Computed values

AM05 predicts that A15 Nb3Ir has a net spin moment of 0.00 μB/atom. RPA predicts that pyrite-type OsS2 (Pa-3) (r²SCAN-relaxed geometry) has a crystal cohesive energy of 5.17 eV per atom. Experiment gives OsS2 (Pa-3) a cohesive energy of 5.19 eV per atom. vdW-DF2 gives MnB4 (P21/c) a μ_spin(Mn) of 0.00 μB. G₀W₀@r2SCAN predicts that chalcopyrite LiInTe2 (geometry optimized at the r²SCAN+rVV10 level) has a computed Eg^dir of 2.74 eV. When it is measured, the band gap is 1.46 eV (chalcopyrite). HSE06, corrected for spin-orbit coupling predicts that In4Te3 (Pnnm) has a computed Eg^dir of 0.57 eV. Experimentally, In4Te3 (Pnnm) has a band gap of 0.48 eV (In4Se3 type, orthorhombic, direct). SCAN predicts that Be2C (Fm-3m) has an atomic volume of 6.7 Å³/atom. Measurements on it find a volume of 6.77 Å³/atom (diffraction). revTPSS gives Na2Be4(B2O5)(BO3)2 (P1) an enthalpy of formation of -2.49 eV per atom. PBE0 gives Sm2Ti2O5S2 (I4/mmm) an atomic volume of 15.2 Å³/atom. Measurements on it find a volume of 15.22 Å³/atom (diffraction). revTPSS predicts that V2AlC MAX phase has a longitudinal sound velocity of 8.64 km s⁻¹, a S-wave velocity VS of 5.31 km s⁻¹ and a Debye temperature (ΘD) of 766 K. In experiments on it, the longitudinal speed of sound is 7.989 km/s (polycrystal, ultrasonic speeds of sound), the transverse speed of sound is 4913 m/s (211 MAX phase) and the Debye temperature is 658 K (211 MAX phase, calorimetric). rev-vdW-DF2 gives rock-salt AgCl (Fm-3m) a longitudinal sound velocity of 3.28 km s⁻¹, a S-wave velocity VS of 1.19 km s⁻¹ and a Debye temperature (ΘD) of 142 K. In experiments on it, the longitudinal speed of sound is 3.114 km/s (rock salt, 295 K, Hill average of single-crystal elastic constants, ultrasonic pulse), the transverse speed of sound is 1.206 km/s (rock salt, 300 K, Hill average of single-crystal constants, ultrasonic pulse) and the Debye temperature is 183 K (298 K, calorimetric, fitted to room-temperature data). r2SCANh gives TlAgSe2 (P-31m) an enthalpy of formation of 0.07 eV per atom. r2SCAN, Reuss's bound, as under hydrostatic pressure predicts that paraelectric SbSI has a bulk modulus of 13 GPa. B3LYP predicts that Fe3Al2Si3O12 garnet has an isotropic modulus of rigidity of 87.9 GPa, an aggregate Young's modulus of 224 GPa, an isotropic Poisson's ratio of 0.274, a second-order elastic constant C11 of 288 GPa, a second-order elastic constant C12 of 104 GPa and a second-order elastic constant C13 of 104 GPa. As measured, it has a shear modulus of 99 GPa (almandine garnet), a Young's modulus of 241.8 GPa (almandine), a Poisson's ratio of 0.27 (almandine, 298 K, average over crystal directions), a C11 of 304.8 GPa (almandine garnet, single crystal, 293 K, natural garnet) and a C12 of 112.3 GPa (almandine garnet, single crystal, 293 K, natural garnet). r2SCAN+D3 predicts that CuAu-type NbIr has a bulk modulus of 285 GPa. Experiment gives it a bulk modulus of 301 GPa (CuAu type). r2SCAN0 predicts that scheelite-type SrMoO4 (I41/a) (r²SCAN-relaxed geometry) has a computed electronic band gap of 6.31 eV. DFT-r2SCAN predicts that α-LiZnPO4 has an ion-clamped dielectric constant of 2.57. vdW-DF2 gives zinc-blende GaAs (F-43m) an isotropic modulus of rigidity of 32.9 GPa, an aggregate Young's modulus of 79.4 GPa, an isotropic Poisson's ratio of 0.206, a second-order elastic constant C11 of 76.8 GPa, a second-order elastic constant C12 of 29.1 GPa and a second-order elastic constant C13 of 29.1 GPa. When it is measured, the shear modulus is 46.6 GPa, the Young's modulus is 123 GPa, the Poisson's ratio is 0.24, the C11 is 118.77 GPa (zincblende, single crystal, 298 K, adiabatic) and the C12 is 53.2 GPa. optB86b-vdW predicts that LaTe3 (Cmcm) has an enthalpy of formation of -1.10 eV per atom. RPBE predicts that YAl2 (Fd-3m) has a lattice parameter along the a axis of 7.937 Å. In the lab, it shows a = 7.863 Å (powder XRD). HSE06+D3 predicts that mullite-type BiMn2O5 has an ion-clamped dielectric constant of 6.19. vdW-DF3-opt2 predicts that Mn2Mo3O8 (P63mc) has an enthalpy of formation of -1.97 eV per atom. revPBE+D3 predicts that Ti3GeC2 MAX phase has an isotropic modulus of rigidity of 150 GPa, an aggregate Young's modulus of 358 GPa, an isotropic Poisson's ratio of 0.197, a second-order elastic constant C11 of 390 GPa, a second-order elastic constant C12 of 97.3 GPa and a second-order elastic constant C13 of 108 GPa. In the lab, Ti3GeC2 (P63/mmc) shows a shear modulus of 142 GPa, a Young's modulus of 323 GPa (ceramic) and a Poisson's ratio of 0.19 (300 K, ultrasonic pulse echo). PBE+D3 gives BeAlSiO4(OH) (P21/c) a lattice parameter along the a axis of 4.647 Å, a length of lattice vector b of 14.356 Å, a length of lattice vector c of 4.797 Å and a β angle of 100.25 °. Measurements on it find c = 4.633 Å (euclase, monoclinic, single crystal, 300 K, P21/a setting, single-crystal XRD, on the paper's own axes). PET-OMat (a learned potential that was trained on PBE), at its own relaxed structure and not DFT's predicts that TmPt2 (Fd-3m) has an enthalpy of formation of -1.12 eV per atom.